Calculated properties

CoGa3NiRu (space group I4/mmm, No. 139) by PET-OMat-S (machine-learned potential) => bulk modulus K 171 GPa
Cu2NiPd4 (space group C2/m, No. 12) by EAM (force field) => bulk modulus K 159 GPa
HgSSe3Zn3 (space group Cm, No. 8) by PET-MAD-S 1.6 (machine-learned potential) => bulk modulus K 60 GPa
LaInSe2 (space group R-3m) by r2SCAN => bulk modulus K 37 GPa
Hg2Se3Te2Zn3 (space group Cm, No. 8) by PBEsol => bulk modulus K 53 GPa
Ge2HfO8Si (space group Immm, No. 71) by PBEsol => bulk modulus K 230 GPa
Zr4Pt2Pd2AlGa3 (space group Imm2) by PET-OMAD-S (machine-learned potential) => bulk modulus K 131 GPa
Fe6GaGe (space group Fm-3m, No. 225) by PBEsol => bulk modulus K 206 GPa
GeIrY2 (space group P21/m, No. 11) by PET-OMAD-S (machine-learned potential) => bulk modulus K 93 GPa
C2N3Nb4W (space group P3m1, No. 156) by PET-OMat-S (machine-learned potential) => bulk modulus K 298 GPa
HgMg3SeTe3 (space group R3m, No. 160) by r2SCAN => bulk modulus K 39 GPa
Bi4Cd3K4Sr (space group I-42m, No. 121) by PET-OMAD-S (machine-learned potential) => bulk modulus K 17 GPa
Br3IMg4Se2 (space group Cm, No. 8) by PET-OMAD-S+D3(BJ) (machine-learned potential) => bulk modulus K 34 GPa
N8Nb3Ta4Zr (space group P3m1, No. 156) by PBEsol => bulk modulus K 341 GPa
BiPd4Pt4 (space group I4/mmm, No. 139) by PBEsol => bulk modulus K 210 GPa
In3SSe5Y3 (space group Cm, No. 8) by PBEsol => bulk modulus K 40 GPa
InO4P (space group I-4, No. 82) by MACE-MPA-0 (machine-learned potential) => bulk modulus K 18 GPa; vs lab value: InO4P (Cmcm): bulk modulus 97 GPa (powder, synchrotron XRD in a diamond anvil cell)
Al5As5ScSe (space group P1, No. 1) by PBEsol => bulk modulus K 88 GPa
S2SeTe2Zn5 (space group I-4m2, No. 119) by PBEsol => bulk modulus K 63 GPa
AgPd4Sr (space group F-43m, No. 216) by MACE-MPA-0 (machine-learned potential) => bulk modulus K 82 GPa
CdHgSeTe (space group Cm, No. 8) by PBEsol => bulk modulus K 46 GPa
Ba2CaB2S6 (space group C2/m) by PET-OMAD-S (machine-learned potential) => bulk modulus K 41 GPa
Ba2NiZn (space group R3m, No. 160) by PBEsol => bulk modulus K 18 GPa
Al2FeMn3Zn2 (space group Fmmm, No. 69) by PET-OMat-S (machine-learned potential) => bulk modulus K 116 GPa
Ga2S2Te2Zn (space group P1, No. 1) by PET-OMat-S (machine-learned potential) => bulk modulus K 35 GPa
Y3Fe4Ga4 (space group I-43m) by PBEsol => bulk modulus K 99 GPa
CaZrP (space group P4/nmm) by PET-OMAD-S (machine-learned potential) => bulk modulus K 67 GPa
BaLaPSe (space group R3m) by HSE06 => bulk modulus K 54 GPa
Ga2O7V2 (space group C2/m, No. 12) by PBEsol => bulk modulus K 159 GPa
CuFe3Sb4Te4 (space group Pm, No. 6) by PBEsol (remark: not the ground state) => bulk modulus K 44 GPa
InPd2Sr (space group P63/mmc, No. 194) by PET-OMat-S (machine-learned potential) => bulk modulus K 43 GPa
Mg6STeSe4 (space group C2/m) by PET-OMat-S (machine-learned potential) => bulk modulus K 58 GPa